DFT results

compound & space group & functional & result & experiment \\
\hline
alpha-Cd$_{3}$P$_{2}$ & P4$_{2}$/nmc & DFT-HSE06 & volume per atom 23.9 Å3/atom & Cd3P2 (Pn-3m): volume = 22.25 Å³/atom (diffraction) \\
monoclinic As$_{2}$Te$_{3}$ & - & r²SCAN+D4 & length of lattice vector a 14.699 Å; unit cell dimension b 4.021 Å; unit-cell edge length c 10.038 Å; angle β between lattice vectors a and c 94.68 degrees & a = 14.4 Å (300 K, on the paper's own axes) \\